Task: estimate the r2SCAN meta-GGA result for FeTi₅Sb₂ in No. 140 (remark: the magnetic order is undecided).
Answer: magnetic moment per atom 0.31 μB/atom

Q: What does r²SCAN+rVV10 give for CuS in No. 166?
A: The average volume per atom is 16.6 Å³ per atom.
In the lab, CuS (P63/mmc) shows a volume of 17.04 Å³/atom (diffraction).